Simulation summary

## KFeMo2O8 (P-3m1), neutral O vacancy (1-fold site), 36-atom cell, from the pure elements
HSE06 results
remark: doubtful: it includes the strain energy of another functional's geometry
E_form: 4.5 eV

## pyrite-type ruthenia, Sc(Ru) center, site fraction 1/8
r2SCAN results
cell parameter a: 4.874 angstrom
avg. dopant–NN distance (6 neighbors): 2.104 angstrom
relative change in volume per atom: 2.200 %

## Ga1 Pd1 Rh1 (I4mm, #107), (100) surface plane, 11.6-Å-thick slab
HSE06 results
theoretical band gap E_g: 0.0 eV

## WP2 (Cmc21), Li substituting for W, 1 in 12
r2SCAN results
cell parameter a: 3.171 angstrom
b: 11.23 angstrom
unit-cell parameter c: 4.999 angstrom
avg. dopant–NN distance (7 neighbors): 2.532 angstrom
relative change in volume per atom: 0.364 %

## Al6 Co5 Cu1 (Cmmm, #65)
vdW-DF2 results
remark: doubtful: it includes the strain energy of another functional's geometry
E_form: -0.5 eV atom⁻¹

## C12 Ca1 (P6/mmm, #191), sheet, 1-layer slab
vdW-DF-C09 results
cleavage energy: 0.8 J/m^2

## Cr1 I3 Rb1 (C2/m, #12)
PET-OMat-S (machine-learned potential) results
atomic volume: 40 Å^3/atom
measured: Cr1 I3 Rb1 (C2): volume = 37.65 Å³/atom (diffraction)

## Au1 Ga2 Pd1 Sr1 (Cmme, #67), neutral Pd(Ga) center (4-fold site), 30-atom simulation cell, with respect to the elemental phases
HSE06 results
remark: doubtful: it includes the strain energy of another functional's geometry
E_form: -0.1 eV